With r2SCAN+rVV10, we obtain for neodymium vanadate (I4_1/amd, tetragonal) (remark: the highest polar mode's) a Γ-point TO mode frequency of 818 1/cm. With B3LYP, we obtain for scheelite-type PWO (I4_1/a, tetragonal) a bulk modulus K of 66 GPa. Experimentally, it has a bulk modulus of 67 GPa. With vdW-DF3-opt2, we obtain for orthorhombic germanium disulfide a heat of formation of -0.33 eV per atom. Measurements on GeS2 (P21/c) find a formation enthalpy of -125 kJ/mol (at 298 K, by fluorine bomb calorimetry). Calculations on green phase Y211 with revPBE yield a high-frequency relative permittivity of 6.07. Calculations on corundum-type rhodium(III) oxide with AM05 yield a lattice constant a of 5.103 Å and a lattice parameter c of 13.849 Å. Experimentally, it has a = 5.127 Å (I, corundum, 298 K). Calculations on half-Heusler GdPdBi with HSEsol yield a calculated smallest direct gap of 0.60 eV. Measurements on it find a band gap of 0.07 eV (polycrystal, thermal activation of resistivity above room temperature). With DFT (LDA), we obtain for alpha-VIr an atomic volume of 13.1 Å^3/atom. In the lab, it shows a volume of 13.67 Å³/atom (diffraction). Calculations on V2CAs (P63/mmc) with SCAN yield a magnetic moment per atom of 0.00 Bohr magnetons per atom.